DFT results

B2 MnNi [Pm-3m]; PBE+rVV10L (remark: not the ground state); net moment: 0.0 μB/atom
orthorhombic Zn3CrAs2Cl2 [Cmm2, #35], [010]–[001] shear strain: +6.75%; PW91; net moment: 0.5 μB/atom
orthorhombic NiCoFePt [Pmm2, #25]; GGA-PBEsol; net moment: 1.3 μB/atom; vs experiment: Fe0.25Co0.25Ni0.25Pt0.25 (alloy, Fm-3m): saturation moment per atom 1.456 μB (50 K, isothermal magnetization curve)
VCrCl6, sheet, +1% uniaxial strain in its plane, at right angles to a shortest lattice vector; HSE; net moment: 0.6 μB/atom